Crystal, Space group, Case, Method, Remark, Result, lab value
InB3N3As, P3m1, -, BEEF-vdW, -, atomic volume 13 Å³/atom, -
K3Sc3Se2STe3, Cm, -, r²SCAN, -, shortest bond length from Sc to its first coordination sphere 2.654 angstrom; maximum first-shell Sc–neighbour separation r_max 2.960 angstrom, -
BrCsH₂Sn, "Cm, no. 8", -, PET-MAD-S 1.6 (machine-learned potential), -, enthalpy of formation -0.6 eV per atom, -
Zn3SeTeS, Cc, -, GGA-PBEsol, doubtful, hole eff. mass (directional harmonic avg.) 0.241 m0, -
As₂BaCo₂, "Fmmm, no. 69", -, PET-OMat-S (machine-learned potential), -, atomic volume 20 Å³/atom, -
Ag₂GeLaSi, "I4mm, no. 107", -, vdW-DF3-opt2, -, DOS near EF (about ±0.2 eV) 0.258 states/eV per atom, -
AlCu₄Pt, "F4̄3m, no. 216", -, PET-OMAD-S (machine-learned potential), -, polycrystalline longitudinal sound velocity 4.615 km s⁻¹; transverse elastic wave velocity in the polycrystal 1.991 km s⁻¹; Debye temperature from elastic constants 288.9 K, -
Ni₄Ru, "R3̄m, no. 166", -, r2SCAN+rVV10, -, DOS near EF (about ±0.2 eV) 1.362 states/eV per atom; near-EF spin polarization -46.75 %; maximum site-projected spin moment 0.798 μB, -
CLaN₂O₂Y, "P3m1, no. 156", -, HSE, -, computed band gap Eg 5.2 eV, -
AgHfPt, "I4mm, no. 107", -, r²SCAN, -, bulk modulus B0 163 GPa, -
AgCsHgSe₂, "I4̄m2, no. 119", -, MS1, -, effective mass of electrons 0.15 m0, -
As₃Ba₂Ca₂Li₄Sb, "Cm, no. 8", -, GGA-PBEsol, doubtful: it relaxed to a cell whose proportions differ from the given one's by over 8%, static relative permittivity 26, -
Co₂P₂SSe, "P2₁, no. 4", -, PBEsol+U, -, Voigt–Reuss–Hill shear modulus 125.7 GPa; E_Hill 298.0 GPa; highest phonon frequency at q = 0 for the cell used in the calculation 456.4 1/cm; enthalpy of mixing ΔH_mix from the P213 end members CoPS and CoPSe 14.64 meV atom⁻¹; Poisson's ratio (Hill) 0.185; polycrystalline longitudinal sound velocity 7.382 km s⁻¹, -
Al₂CdTe₄, "P4̄2m, no. 111", -, evGW0@PBEsol, -, computed lowest direct band-gap energy E_dir 2.433 eV, -
Ga2AlAsSb2, Imm2, on the lattice of Ga2AlPSb2, PET-OMat-S (machine-learned potential), without LO-TO splitting, highest Γ-point phonon frequency 331 1/cm, -
Ni3Sn-type Mn₃Sn, -, -, r²SCAN, -, atomic volume 17 Å³/atom, volume 15.77 Å³/atom (diffraction)